At the DFT (PBE) level, double perovskite Ba2YOsO6 shows a ΔHf of -2.49 eV atom⁻¹.
According to r2SCAN+U, barium nickel trioxide (BaNiO3) (Pm-3m, no. 221) has a volume per atom of 12.5 Å3/atom. When BaNiO3 (P63mc) is measured, the volume is 13.20 Å³/atom (diffraction).
At the DFT (PBE) level, the lithium manganese tin nitride LiMn2SnN (P4/mmm, no. 123) shows a net magnetization of 0.00 μ_B/atom.
According to DFT (PBE), the tantalum tungsten boride TaWB3 (Cmcm, no. 63) has a ΔHf of -0.55 eV atom⁻¹.
According to HSE06 hybrid DFT, the yttrium hafnium oxide Y2HfO5 (Cm, no. 8) has a ΔHf of -3.56 eV atom⁻¹.
According to r2SCAN meta-GGA, the lanthanum aluminum arsenide La6Al2As7 (R-3, no. 148) (species: O2) has an energy release (−ΔE) on reactive uptake of O2 of 11.03 eV per molecule and a gravimetric O2 uptake in the first step of 1.7 %.
According to r2SCAN+D4, Pt2BrCl3 (P2_1, no. 4) has a ΔHf of -0.49 eV atom⁻¹.
At the DFT (PBE) level, the uranium silver germanide UAg2Ge2 (I4/mmm, no. 139) shows a ΔHf of -0.04 eV atom⁻¹.
At the r2SCAN+rVV10 level, potassium chromite (KCrO2) (Cmcm, no. 63) shows a net magnetization of 0.00 μ_B/atom.
At the r2SCAN+U level, silver nickel oxide (AgNiO2) (R-3m, no. 166) shows a volumetric mass density of 7.19 g/cm^3, an energy relative to competing phases of -30 meV per atom and a density of states at the Fermi level of 0.24 per eV per atom.
According to DFT (PBE), cubic rubidium hexaiodostannate(IV) (compare: elements) has a PBE-optimized volume of 46.52 Å3/atom and a formation energy (DFT-PBE) of -0.869 eV atom⁻¹. Experiment gives it a volume of 43.36 Å³/atom (diffraction).
At the r2SCAN meta-GGA level, intermetallic MgAuAl (Pnma, no. 62) shows a shear modulus of 29.7 GPa and a Young's modulus (Y) of 81 GPa.
At the r2SCAN+U level, FeO(SO4) (C2/c, no. 15) shows a max. atomic moment of 3.30 μB, a magnetization of 0.00 T and an energy of the lowest non-ferromagnetic order relative to the ferromagnetic state of -16 meV per magnetic atom.
At the r2SCAN+U level, Mg2Cr(PO4)2 (P21/c) shows a computed smallest direct band-gap energy Eg,dir of 2.36 eV.
According to r2SCAN+rVV10, the cesium potassium vanadium sulfide CsK2VS4 (P-4, no. 81) has a volume per atom of 30.2 Å3/atom.
According to HSE06 hybrid DFT, the lithium aluminum titanium oxide LiAlTi2O6 (R3, no. 146) has a computed smallest direct band-gap energy Eg,dir of 5.14 eV.
According to r2SCAN meta-GGA, the lithium manganese nickel phosphide Li2MnNiP2 (P4/nmm, no. 129) has a max. atomic moment of 3.74 μB, a magnetization of 0.00 T, a Fermi-level spin polarization magnitude of 0.0 % and an energy of the lowest non-ferromagnetic order relative to the ferromagnetic state of -564 meV per magnetic atom.
At the r2SCAN+rVV10 level, the mercury gold sulfide HgAu2S2 (Cmce, no. 64) shows a volume per atom of 23.9 Å3/atom.
According to r2SCAN meta-GGA, the titanium tantalum nitride TiTaN3 (R3c, no. 161) has a volume per atom of 11.0 Å3/atom.
At the r2SCAN meta-GGA level, CeCoSi (Pnma) shows a volume per atom of 16.8 Å3/atom.
At the HSE06 hybrid DFT level, zinc diazide (Zn(N3)2) (C2, no. 5) shows a computed smallest direct band-gap energy Eg,dir of 5.00 eV.
At the r2SCAN meta-GGA level, SiH3F3·H2O (P21) shows a ΔHf of -1.47 eV atom⁻¹.
According to r2SCAN meta-GGA, the rubidium thallium palladium chloride Rb2TlPdCl5 (Cmmm, no. 65) has a ΔHf of -1.50 eV atom⁻¹.
According to a fit to the RPA's screening (on r2SCAN's bands), the lithium strontium calcium hydride Li2SrCaH6 (P4/mmm, no. 123) has an inverse screening radius of 1.25 Å⁻¹.